DFT results

As measured, WC (P-6m2) has a volume of 10.32 Å³/atom (diffraction).
Q: What does DFT-PBEsol give for hexagonal WC?
A: The mean atomic volume is 10.4 A^3/atom.

Task: estimate the DFT-PBEsol result for GaSn11 (Cm).
Answer: smallest first-neighbour distance of gallium 2.826 Å and maximum first-shell Ga–neighbour separation r_max 3.381 Å

Q: What does DFT-r2SCAN give for ordered LiTa0.5Nb0.5S3 (P4/m) (at p = 6 GPa)?
A: The near-Fermi-level density of states (DOS, window half-width ≈ 0.2 eV) is 0.162 states/eV per atom.

Task: estimate the SCAN result for MoNbN2 (P4/mmm).
Answer: near-Fermi-level density of states (DOS, window half-width ≈ 0.2 eV) 0.587 states/eV per atom and average Fermi velocity 5.732 10⁵ m/s